{"compound": "NbMoS₂Se₂", "space_group": "P3m1", "method": "DFT (LDA)", "atomic volume [Å3/atom]": 19.1}
{"compound": "ZnGeN₂", "space_group": "P3m1", "system": "+2.4% [11-20] uniaxial strain, lateral dimensions fixed", "method": "DFT-PBE", "min. optical phonon freq. at Γ (imag. as negative) [1/cm]": 119.3}
{"compound": "K2Mn2O3", "space_group": "P21/c", "system": "-2.25% biaxial strain in the (100) plane", "method": "DFT-PBE", "maximum spin magnetic moment on a single atom [μB]": 4.334, "ΔE vs. the undeformed cell [meV atom⁻¹]": 5.460, "mean in-plane normal stress in the tension-positive convention [GPa]": -2.264}
{"compound": "Ga₂AlBN₄", "space_group": "Pm", "method": "GW (G0W0@PBE)", "computed band gap [eV]": 3.86}
{"compound": "Sn2Ge2STe3", "space_group": "Cm", "system": "+1% biaxial strain in the (010) plane", "method": "PET-MAD-S 1.6 (machine-learned potential)", "ΔE vs. the undeformed cell [meV atom⁻¹]": 1.024, "mean in-plane normal stress in the tension-positive convention [GPa]": 0.560}
{"compound": "α-Zr", "space_group": "P6₃/mmc", "system": "uniaxial strain ∥ [0001]: -0.5%", "method": "EAM (force field)", "remark": "without LO-TO splitting", "highest-frequency Γ mode without LO–TO splitting [1/cm]": 181}
{"compound": "Ti2TaCo6Al3", "space_group": "Pmm2", "system": "+0.5% biaxial strain in the (001) plane", "method": "DFT-PBEsol", "atomic volume [Å3/atom]": 12.4}
{"compound": "purple plague (Al₂Au)", "space_group": "Fm-3m", "method": "PET-OMat-S (machine-learned potential)", "remark": "without LO-TO splitting", "highest-frequency Γ mode without LO–TO splitting [1/cm]": 231}
{"compound": "CuPt-ordered Ga₀.₅Al₀.₅As", "system": "P = 1 GPa", "method": "DFT-PBE", "atomic volume [Å3/atom]": 23.3}
{"compound": "NbN", "space_group": "P6₃mc", "method": "DFT-PBEsol", "density of states within about 0.2 eV of the Fermi energy [states/eV per atom]": 0.299, "mean carrier speed at the Fermi energy [10⁵ m/s]": 3.265}
{"compound": "Ta2Cr3CN4", "space_group": "P3m1", "method": "MACE-MPA-0 (machine-learned potential)", "E_form [eV/atom]": -0.50}
{"compound": "ordered In₀.₂Ga₀.₈P", "space_group": "R3m", "system": "P = 0.5 GPa", "method": "DFT-PBEsol", "remark": "doubtful: the result may have an error that comes from the set-up or the analysis", "conduction-band effective mass [m_e]": 0.14}
{"compound": "ordered Hf₀.₂₅Zr₀.₇₅O₂", "space_group": "Amm2", "system": "uniaxial strain ∥ [010]: +1.5%", "method": "DFT-PBE", "largest Hf–ligand distance in the first coordination shell [Å]": 2.086, "average lateral strain [%]": -0.502}
{"compound": "tetragonal SrC2", "space_group": "I4/mmm", "system": "-3% uniaxial strain along [110]", "method": "DFT-PBEsol", "ΔE vs. the undeformed cell [meV atom⁻¹]": 5.483, "uniaxial stress (tension positive) [GPa]": -3.302}
{"compound": "A15 Mo3Pt", "space_group": "Pm-3n", "system": "+1% biaxial strain in the (111) plane", "method": "PET-MAD-S 1.6 (machine-learned potential)", "atomic volume [Å3/atom]": 15.6, "experiment": "unstrained Mo3Pt (Pm-3n): volume = 15.50 Å³/atom (diffraction)"}
{"compound": "TaVSe5", "space_group": "I4mm", "method": "DFT-PBE", "remark": "doubtful: it includes the strain energy of another functional's geometry", "E_form [eV/atom]": -0.23}
{"compound": "Ti₃SiO₈", "space_group": "P2/m", "system": "(001) plane strained biaxially by -3.6%", "method": "HSE03", "computed direct gap Eg,dir [eV]": 2.968}
{"compound": "NiO", "space_group": "R-3m", "method": "PET-OMat-S (machine-learned potential)", "atomic volume [Å3/atom]": 9.4, "experiment": "NiO (Fm-3m): volume = 9.11 Å³/atom (diffraction)"}
{"compound": "ordered Ta₀.₅Nb₀.₅N", "space_group": "P-6m2", "system": "P = 12 GPa", "method": "vdW-DF-C09", "atomic volume [Å3/atom]": 10.2}
{"compound": "ordered Sn₀.₂₅Ge₀.₇₅Se", "space_group": "Cmmm", "method": "DFT-HSE06", "computed band gap [eV]": 0.00}
{"compound": "LiBiO3", "space_group": "R-3c", "system": "at 7.5 GPa", "method": "SevenNet-l3i5 (machine-learned potential)", "atomic volume [Å3/atom]": 11.7}
{"compound": "ordered SnS₀.₂₅Se₀.₅Te₀.₂₅", "space_group": "Pmm2", "method": "MACE-MPA-0 (machine-learned potential)", "remark": "without LO-TO splitting", "highest-frequency Γ mode without LO–TO splitting [1/cm]": 200}
{"compound": "NiSi₂", "space_group": "Fm-3m", "method": "MACE-MPA-0 (machine-learned potential)", "atomic volume [Å3/atom]": 13.5, "experiment": "volume = 13.17 Å³/atom (diffraction)"}
{"compound": "TlInS₃", "space_group": "R3m", "system": "(0001) plane strained biaxially by -1%", "method": "MACE-MPA-0+D3(BJ) (machine-learned potential)", "ΔE vs. the undeformed cell [meV atom⁻¹]": 1.691, "mean in-plane normal stress in the tension-positive convention [GPa]": -1.243}
{"compound": "AlB2-type TiB₂", "method": "rSCAN", "density of states within about 0.2 eV of the Fermi energy [states/eV per atom]": 0.126}
{"compound": "TiO2", "space_group": "P3221", "system": "+1.6% biaxial strain in the (0001) plane", "method": "rev-vdW-DF2", "atomic volume [Å3/atom]": 20.2, "experiment": "unstrained TiO2 (P42/mnm): volume = 10.41 Å³/atom (diffraction)"}
{"compound": "ordered Hf₀.₅Zr₀.₅O₂", "space_group": "C2/m", "method": "DFT-PBE", "atomic volume [Å3/atom]": 14.5}
{"compound": "Sr₂PbTi₃O₉", "space_group": "P4/mmm", "system": "(001) plane strained biaxially by -1%", "method": "PET-MAD-S 1.6 (machine-learned potential)", "ΔE vs. the undeformed cell [meV atom⁻¹]": 2.767, "mean in-plane normal stress in the tension-positive convention [GPa]": -3.773}
{"compound": "CrWN₂", "space_group": "R-3m", "method": "DFT-HSE06", "remark": "not the ground state", "computed band gap [eV]": 0.00}
{"compound": "Hf₂Nb", "space_group": "P-3m1", "method": "PET-OMat-S (machine-learned potential)", "min. optical phonon freq. at Γ (imag. as negative) [1/cm]": -68.11}
{"compound": "Hf₂VN₃", "space_group": "P2₁/m", "method": "PET-OMat-S (machine-learned potential)", "bulk modulus K [GPa]": 247}
{"compound": "BaAl₂HfO₆", "space_group": "Imm2", "method": "RPBE", "conduction-band effective mass [m_e]": 1.66}